Calculated properties

Within r2SCAN, BaCdCu (P-6m2) is found to have a volume of 29.4 Å³/atom.
Nb₃Ta₂Mo (Amm2) was studied in LDA, where its volume equals 16.9 Å³/atom.
Within BKS (force field), pyrite-type silica (Pa-3) (pressure: 1.5 GPa) is found to have a volume of 7.1 Å³/atom. Experimentally, SiO2 (P3221) at ambient pressure has a volume of 12.57 Å³/atom (diffraction).
In₇P₄Sb₃ (R3m) was studied in r2SCAN, where its volume equals 29.6 Å³/atom.
Within EAM (force field), Ta₂Co (I4/mcm) (-2% equibiaxial strain in (110)) is found to have a volume of 15.4 Å³/atom. Experimentally, unstrained Ta2Co (I4/mcm) has a volume of 15.49 Å³/atom (diffraction).
Within r2SCAN, MnCo (Pmma) is found to have a volume of 10.1 Å³/atom.
Within r²SCAN+SOC, ZrAu₃ (I4/mmm) is found to have a volume of 18.2 Å³/atom.
Within PET-OMat-S (machine-learned potential), YCo₃B₂ (P6/mmm) (pressure: 15 GPa) is found to have a volume of 10.2 Å³/atom. When YCo3B2 (P6/mmm) at ambient pressure is measured, the volume is 11.11 Å³/atom (diffraction).
Pt3ZrS5Te3 (P3m1) was studied in r²SCAN+D3(BJ), where its volume equals 21.9 Å³/atom.
ordered In₀.₂Al₀.₈As₀.₄P₀.₆ (R3m) was studied in HSE06, where its volume equals 22.5 Å³/atom.
TiCu₂Zn (Fm-3m) was studied in PBEsol, where its volume equals 12.9 Å³/atom.
Within r2SCAN, hexagonal cadmium selenide (-0.75% [11-20] uniaxial strain) is found to have a volume of 28.9 Å³/atom. In experiments on unstrained CdSe (P63mc), the volume is 28.05 Å³/atom (diffraction).
Within mBEEF, Cs₂Na₂HgAs₂ (R-3m) is found to have a volume of 38.7 Å³/atom.
Within r²SCAN+D3(BJ)-ATM, ScAlPAs (R3m) (+0.5% equibiaxial strain in (11-20)) is found to have a volume of 24.3 Å³/atom.
BaPb₂V₆O₁₈ (C2) was studied in r2SCAN, where its volume equals 15.1 Å³/atom.
Within HSE06, AgBiOSe (P4/nmm) (+1.5% biaxial strain in the (110) plane) is found to have a volume of 19.4 Å³/atom.
Within HSE06, HfTeH2 (R3m) is found to have a volume of 13.7 Å³/atom.
Within rigid-ion Morse (force field), K2NiF4-type dicalcium silicate (+1.6% [110] uniaxial strain) is found to have a volume of 11.1 Å³/atom. As measured, unstrained Ca2SiO4 (P21/c) has a volume of 12.33 Å³/atom (diffraction).
Within r2SCAN, LaRhAs (P6₃/mmc) is found to have a volume of 22.0 Å³/atom. When LaRhAs (I41md) is measured, the volume is 21.84 Å³/atom (diffraction).
Within r2SCAN, Rh3Zn2In (P4/mmm) is found to have a volume of 14.3 Å³/atom.
Ag₂ZnPbS₄ (I-4) was studied in HSE06, where its volume equals 24.0 Å³/atom.
Hf₂GaO (R3m) was studied in vdW-DF3-opt1, where its volume equals 15.1 Å³/atom.
LaH₂Br (R-3m) (pressure: 4.5 GPa) was studied in LDA, where its volume equals 16.0 Å³/atom.
TaWS₃Te (P3m1) was studied in LDA, where its volume equals 19.1 Å³/atom.